Calculated properties

r²SCAN gives trigonal RbScGeBr$_6$(11-20) surface (P312, #149) (14.0 Å thin film) an electron affinity of 3.65 eV. HSE06 gives tetragonal Sc$_2$HfCu(110) surface (P4/mmm, #123) (6.7 Å thin film) a computed E$_g$ of 0.00 eV. r²SCAN gives the neutral $\mathrm{V_{Ca}}$ defect in trigonal CaMg$_6$Y$_2$ (P-31m, #162) (54 atoms per supercell) an average outward displacement of the defect's nearest neighbors of -0.043 Å and a maximum atomic displacement in the host lattice of 0.272 Å. rVV10 predicts that a sheet of Pb5S2I6 (C2/m) (2 layers) has an electron affinity of 4.15 eV. HSE06 predicts that monoclinic MgSnFeF$_6$(100) surface (C2, #5) (7.9 Å thin film) has an electron affinity of 2.03 eV. HSE06 predicts that cubic CaLaPdAu(110) surface (F-43m, #216) (7.6 Å thin film) has a density of states within about 0.2 eV of the Fermi energy of 0.628 states/eV per atom. r²SCAN predicts that a neutral N vacancy (site 3 of 3) in Ga5AlN5As (P3) (36-atom cell) has a total spin magnetic moment of the cell of 1 μB and a maximum local spin moment of 0.133 μB. PBEsol predicts that the (0001) surface of V3Ru2Fe2 (R-3m) (17.7 Å film) has a work function of 4.41 eV. r²SCAN gives hexagonal MnCu$_4$In (P6$_3$mc, #186) a density of states within about 0.4 eV of the Fermi energy of 0.283 states/eV per atom, a DOS spin polarization near E$_F$ of 13.54 % and a maximum local spin moment of 4.290 μB. Measurements on it find an ordered moment of 4.5 μB (for Mn, at 22 K, by neutron diffraction). HSE06 predicts that a (100) surface slab of Fe$_3$Ir$_8$ (parent-cubic {510} orientation, thickness of about 8 Å, with replacement of the outermost iridium by rhodium) has a density of states within about 0.2 eV of the Fermi energy of 0.511 states/eV per atom, a DOS spin polarization near E$_F$ of 0.11 % and a maximum local spin moment of 3.634 μB. HSE12s+SOC predicts that rhombohedral ordered ZnS$_{0.75}$Te$_{0.25}$(11-20) surface (R3m, #160) (9.8 Å thin film) has an electron affinity of 3.29 eV. r2SCAN+D3(BJ)-ATM predicts that the neutral $\mathrm{O_{i}}$ defect in monoclinic Cs$_3$IrF$_6$ (C2/m, #12) (30-atom cell, chemical potentials of the pure elements) (remark: doubtful: it includes the strain energy of another functional's geometry) has an E$_f$ of -0.62 eV. r²SCAN gives the $\mathrm{Hf_{W}}$ defect in rhombohedral Ta$_2$W$_2$Mo (R-3m, #166) (substituted fraction x = 1/14) a substitution energy E$_{sub}$ of 0.66 eV. rVV10 gives the $\mathrm{Te_{Se}}$ defect in rhombohedral ordered PbCdS$_{1.5}$Se$_{0.5}$ (R-3m, #166) (substituted fraction x = 1/4) (remark: doubtful: it includes the strain energy of another functional's geometry) a substitution energy E$_{sub}$ of 0.72 eV. HISS predicts that orthorhombic ordered CsFe$_2$Sb$_{1.5}$P$_{0.5}$ (Amm2, #38) has a density of states within about 0.4 eV of the Fermi energy of 0.308 states/eV per atom, a DOS spin polarization near E$_F$ of 59.21 % and a maximum local spin moment of 2.997 μB. r²SCAN predicts that rhombohedral MgCoO$_3$(10-11) surface (R-3, #148) (8.1 Å thin film) has a maximum local spin moment of 2.041 μB. PET-MAD-S 1.6 (machine-learned potential) gives the neutral $\mathrm{V_{Sb}}$ defect (5-fold site) in orthorhombic Sr$_3$Pd$_4$Sb$_4$ (Immm, #71) (33-atom cell, chemical potentials of the pure elements) an E$_f$ of 2.81 eV. r²SCAN predicts that the neutral $\mathrm{V_{Ag}}$ defect in orthorhombic AgCu$_9$ (Pmmm, #47) (40-atom host supercell, Cu-rich regime) has an E$_f$ of 1.09 eV. r²SCAN gives the $\mathrm{Cu_{Zn}}$ defect (site 3 of 5) in orthorhombic Ca$_2$Zn$_7$In (C222, #21) (substituted fraction x = 1/21) a lattice parameter along the a axis of 6.027 Å, a unit cell dimension b of 6.010 Å, a unit-cell parameter c of 10.69 Å, a doped-site bond distance d$_{avg}$, averaged over the 4 nearest neighbours of 2.592 Å and a relative change in mean atomic volume of -0.557 %. BEEF-vdW gives tetragonal Sc$_5$RuPd$_4$(110) surface (P4/mmm, #123) (6.9 Å thin film) (remark: doubtful: it includes the strain energy of another functional's geometry) a surface energy of 1.38 J/m2. HISS+SOC gives orthorhombic Li$_4$CuNBr$_2$(100) surface (Immm, #71) (3.6 Å thin film) an ionization potential of 5.63 eV. rVV10 gives tetragonal U$_2$PN$_2$ (I4/mmm, #139) a magnetic moment per atom of 0.60 μB/atom. HSE03 predicts that a 2D sheet of rhombohedral BiSb$_2$Te$_4$ (R-3m, #166) (2 monolayers) has a computed E$_g$ of 0.00 eV. r²SCAN gives MnNi5Zn6 (Immm) a magnetic moment per atom of 0.30 μB/atom. PBEsol gives Rh substituting for Sr in tetragonal SrHfO3 (I4/mcm) (1 in 6) a substitution energy E$_{sub}$ of 9.17 eV. HSE06+D3 predicts that a 2D sheet of rhombohedral Sb$_2$S$_2$Te (R-3m, #166) (thickness 1 layer) has an ionization potential of 6.21 eV. PBEsol predicts that the neutral $\mathrm{V_{Cu}}$ defect in tetragonal LaCuZnGa$_2$ (I-4m2, #119) (25-atom cell, chemical potentials of the pure elements) has an E$_f$ of 1.06 eV. PBEsol gives a (10-10) film of Mg5Bi (about 8 Å thick ({11-20} on the underlying hexagonal axes)) a density of states within about 0.2 eV of the Fermi energy of 0.436 states/eV per atom. PBEsol+DMFT predicts that fcc cobalt has a largest screened d-shell local moment in the paramagnetic phase of 0.601 μB, a maximum short-time (τ = 0) d-shell moment of 1.575 μB and a quasi-particle mass in units of the bare band mass of 1.967. HSE06 predicts that tetragonal Sc$_2$IrPt(110) surface (P4/mmm, #123) (9.1 Å thin film) has a computed E$_g$ of 0.00 eV. r²SCAN predicts that monoclinic HfMo$_3$S$_4$Te$_2$Se$_2$ (Cm, #8) has a ρ of 6.237 g/cm^3, a mean NN distance of 2.489 Å, a lattice parameter along the a axis of 12.23 Å, a unit cell dimension b of 7.267 Å, a unit-cell parameter c of 7.165 Å and an interaxial angle β in the conventional cell of 122.6 deg. HSE06 gives rhombohedral ScZr$_2$Rh$_4$Zn (R-3m, #166) a computed E$_g$ of 0.00 eV.